Within r2SCAN meta-GGA, a slab cut parallel to the (10$\bar{1}$1) plane of Co$_{2}$PdNi$_{2}$ (slab thickness of about 9 Å, indexed in the ordered cell, Pd atoms nearest the surface replaced with Pt) is found to have a total magnetic moment per atom of 1.11 μB per atom. Within r2SCAN meta-GGA, Nb$_{2}$VMo$_{5}$ (I4/mmm, #139) is found to have a lattice parameter along the a axis of 6.330 Å and a lattice parameter c of 6.336 Å. Sc$_{4}$P$_{2}$SbAsO$_{16}$ (Immm, #71) was studied in HSE06 hybrid DFT, where its As–neighbour distance averaged over the 6 closest atoms equals 1.866 Å. Ni3V2O8 (Cmce) was studied in TM, where its largest local magnetic moment (spin contribution) equals 1.582 Bohr magnetons. Experiment gives Ni3V2O8 (Cmce) an ordered moment of 2.4 μB (single crystal, for Ni, 0.1 K, single-crystal neutron diffraction). Within DFT (PBEsol), the (11-20) surface of Sb4Te3 (R-3m) (6.5 Å film) is found to have a surface energy of 0.45 J/m2. The Bi$_{Sb}$ defect (site 1 of 2) in Zr$_{2}$TiNi$_{4}$Sb$_{4}$ (I$\bar{4}$2m, #121) (sublattice concentration 1/12) was studied in r2SCAN meta-GGA, where its theoretical widest band gap in the vicinity of the Fermi level equals 0.614 eV and its theoretical highest occupied to lowest unoccupied eigenvalue gap equals 0.614 eV. Within DFT (PBEsol), Ti substituting for In in zinc-blende InAs (F-43m) (1 in 16) is found to have a net magnetic moment of the simulation cell (spin only) of 0.926 Bohr magnetons and a largest local magnetic moment (spin contribution) of 0.690 Bohr magnetons. The Ta$_{Zr}$ defect (next to 3 C and 3 N) in Zr$_{2}$TiCN$_{2}$ (P3m1, #156) (sublattice concentration 1/8) was studied in r2SCAN meta-GGA, where its D(E) averaged from about 0.4 eV below to about 0.4 eV above E$_{F}$ equals 0.328 states/eV per atom. Within rSCAN, Sr$_{3}$Sc$_{2}$O$_{5}$Te (P4/mmm, #123) is found to have a formation enthalpy of -3.25 eV atom⁻¹. The S$_{Se}$ defect in MgCu$_{2}$SnSe$_{4}$ (P$\bar{4}$2m, #111) (sublattice concentration 1/16) was studied in r2SCAN meta-GGA, where its lattice parameter along the a axis equals 5.777 Å, its lattice parameter c equals 5.696 Å, its ⟨d$_{NN}$⟩ (dopant site, 4-fold coordination) equals 2.377 Å and its ΔV/V (per-atom volumes) equals -0.944 %. Within r2SCAN meta-GGA, La$_{3}$Pd$_{8}$Cu (Cm, #8) is found to have a D(E) averaged from about 0.4 eV below to about 0.4 eV above E$_{F}$ of 0.400 states/eV per atom. Within r2SCAN meta-GGA, the Na$_{Pb}$ defect (site 2 of 7) in Pb$_{7}$SnSe$_{3}$Te$_{5}$ (P1, #1) (sublattice concentration 1/14) is found to have a substitutional energy of -0.78 eV. Within DFT (PBEsol), SrYO (C2/m, #12) is found to have a volume of 31.7 Å³ per atom. β-TiCu$_{4}$ was studied in r2SCAN meta-GGA, where its D(E) averaged from about 0.4 eV below to about 0.4 eV above E$_{F}$ equals 0.394 states/eV per atom. TiRh$_{2}$Al$_{3}$ (P4/mmm, #123) was studied in PET-OMAD-S (machine-learned potential), where its softest optical mode frequency at q = 0 (negative if unstable) equals 111.7 cm^-1. Within DFT (PBEsol), the V$_{B}$ (q = 0) defect in KBO$_{2}$ (R$\bar{3}$c, #167) (48-atom host supercell) is found to have a net magnetic moment of the simulation cell (spin only) of 1 Bohr magnetons and a largest local magnetic moment (spin contribution) of 0.360 Bohr magnetons.